Ti3VSi4 (No. 47), -3% equibiaxial strain in (010) by DFT-PBE => maximum first-shell V–neighbour separation r_max 2.847 Å, lattice strain Δd/d0 of the (010) planes 3.048 %
CsNbS3 (No. 221) by vdW-DF-cx => density of states N(E) averaged over approximately EF ± 0.2 eV 0.414 states/eV per atom
Ni2VSi (No. 25) by PET-OMat-S (machine-learned potential) => V/N 12 Å³/atom
PbFI, sheet, -0.75% biaxial strain in its plane by DFT-PBE => E_strain 0.830 meV/atom, mean in-plane stress (σxx + σyy)/2 (negative in compression) -0.443 N/m
HfS2, sheet by DFT-PBE => orientationally averaged effective hole mass (harmonic average) 0.259 m₀
BaSrTi2O6 (No. 25), pressure: 6 GPa by DFT-PBE => theoretical Eg (direct) 2.153 eV [experimental value: BaSrTi2O6 (alloy, Pm-3m): smallest direct gap = 3.96 eV (film, optical transmittance)]
Pb2ZrTiO6 (No. 99) by DFT-PBE => total energy with respect to the I4mm structure -11.50 meV/atom
Sr4V2O7 (No. 64) by DFT-r2SCAN => largest atomic spin magnetic moment 1.770 Bohr magnetons
Hf2Zr3Se10 (No. 12), +0.75% uniaxial strain parallel to [010] by DFT-PBE => maximum first-shell Hf–neighbour separation r_max 2.930 Å, mean strain normal to the load axis -0.276 %
Li2Cd2NAs (No. 160), constrained to the Li2Cd2NP lattice by DFT-PBE => theoretical band-gap energy 0.0 eV
TiWAl (No. 187) by WC => density of states at the Fermi level 0.445 states/eV per atom, avg. Fermi velocity vF 5.066 10⁵ m/s
CuIn5Se8 (No. 111) by HSEsol => theoretical Eg (direct) 1.018 eV [experimental value: CuIn5Se8 (P-42m): band gap = 1.32 eV (film)]